Simulation summary

Formula  Space group  Case  expt.  Theory  Remark  Result
orthorhombic Mo3 Re1 S6 Te2  No. 25  -  -  SG4  doubtful: it includes the strain energy of another functional's geometry  formation energy -0.65 eV per atom
tetragonal Cu2 O4 Sc1  No. 88  neutral Sc vacancy defect (Vac_Sc), 28-atom cell  -  PBEsol+DMFT  -  largest lasting moment of a d shell in the paramagnet 0.125 μB; largest instantaneous moment of a d shell 0.838 μB
rhombohedral caesium hexafluorobromate  No. 166  I-on-Br substitution (I_Br), 1 in 4  -  HSEsol  -  calculated widest gap near the Fermi level 4.471 eV; calculated gap between filled and empty levels 4.471 eV
orthorhombic copper germanium sulphide (010) surface  No. 44  11.0 Å film  bulk Cu2GeS3 (Cc): band gap = 1.59 eV (exciton photoluminescence)  SG4  -  calculated band gap 0.00 eV
tetragonal Au4 Sc1  No. 87  -  -  r2SCAN  -  bulk modulus 144 GPa
GeBi2Te4  R-3m  Ti substituting for Bi, 1 in 8  -  optB86b-vdW  doubtful: it includes the strain energy of another functional's geometry  substitution energy -0.48 eV
Ca2Ta2O7  Fd-3m  Zn substituting for Ca, 1 in 8  -  r2SCAN  -  substitution energy 4.01 eV
monoclinic Mo3 S5 Se5 W2  No. 8  neutral Se-on-Mo antisite (Se_Mo) (next to 1 S and 5 Se), 30-atom cell, from the pure elements  -  PET-OMat-S+D3(BJ) (machine-learned potential)  -  formation energy 4.83 eV
monoclinic Ge1 Mg2 O8 Sn2  No. 5  -  -  WC  -  calculated band gap 2.13 eV
orthorhombic dimagnesium silicate  No. 36  Sn-on-Mg substitution (Sn_Mg) (4-fold site), 1 in 20  -  HSE06  doubtful: a label or description may not fit the structure that was computed  mean distance from the doped site to its 4 nearest neighbours 2.253 Å
hexagonal Mo1 Ni2 (11-20) surface  No. 191  10.1 Å film  -  r²SCAN+rVV10  -  work function 4.99 eV
orthorhombic As1 In4 N1 P2  No. 38  neutral O interstitial defect (O_i), 32-atom cell, from the pure elements  -  r2SCAN  -  formation energy -1.77 eV
chalcopyrite magnesium silicon diphosphide  -  Zn-on-Mg substitution (Zn_Mg), 1 in 8  undoped MgSiP2 (chalcopyrite, I-42d): band gap = 2.34 eV (UV-vis-NIR transmittance)  WC  -  calculated widest gap near the Fermi level 1.215 eV; calculated gap between filled and empty levels 1.215 eV
rhombohedral As4 Ga7 N3  No. 146  neutral Ga vacancy defect (Vac_Ga) (site 3 of 3), 42-atom cell  -  PBEsol  -  calculated gap between filled and empty levels 0.000 eV; calculated widest gap near the Fermi level 0.209 eV
trigonal C1 N2 Zr6 (10-10) surface  No. 162  9.8 Å film  -  r2SCAN  -  surface energy 2.00 J/m²
tetragonal Hg1 Li2 Se4 Si1  No. 121  neutral Li vacancy defect (Vac_Li), 32-atom cell  -  PBEsol  -  calculated widest gap near the Fermi level 1.137 eV; calculated gap between filled and empty levels 0.000 eV
rhombohedral Ca3 O6 Ru1  No. 148  -  -  HSE06  -  calculated widest gap near the Fermi level 1.067 eV; calculated gap between filled and empty levels 0.025 eV; largest spin moment on one atom 1.489 μB
orthorhombic Hf1 Mo6 Ta5 (001) surface  No. 71  20.4 Å film  -  HSEsol  -  work function 4.88 eV
chalcopyrite copper aluminum sulfide  -  Hf-on-Al substitution (Hf_Al), 1 in 10  undoped CuAlS2 (chalcopyrite, I-42d): band gap = 3.49 eV (300 K, direct, electroreflectance)  r²SCAN+D3(BJ)  -  calculated widest gap near the Fermi level 1.583 eV; calculated gap between filled and empty levels 0.506 eV
tetragonal Ir1 La2 Pd1  No. 123  -  -  PET-OMAD-S (machine-learned potential)  -  volume 23.1 Å³ per atom
tetragonal Ga2 Rh2 Sr1  No. 139  -  -  PBEsol  -  density of states within about 0.2 eV of the Fermi level 0.369 states/eV per atom; shear modulus (Hill average) 40.89 GPa; Young's modulus (Hill average) 106.0 GPa; elastic constant C11 150.9 GPa; elastic constant C12 63.78 GPa; elastic constant C13 62.00 GPa
orthorhombic ordered GaSe0.75S0.25  No. 31  neutral Ga vacancy defect (Vac_Ga) (site 4 of 4), 32-atom cell  -  TASK  doubtful: the moment doesn't fit the electron count, so bands are partly filled on this k-mesh  net spin moment of the cell 0.553 μB; largest spin moment on one atom 0.052 μB
hexagonal B1 O3 Sb1 Sr3  No. 194  Bi-on-Sb substitution (Bi_Sb), 1 in 6  -  SevenNet-0+D3(BJ) (machine-learned potential)  -  substitution energy 0.40 eV
TaW3Mo2  P4/mmm  -  -  PBEsol  -  density of states within about 0.4 eV of the Fermi level 0.456 states/eV per atom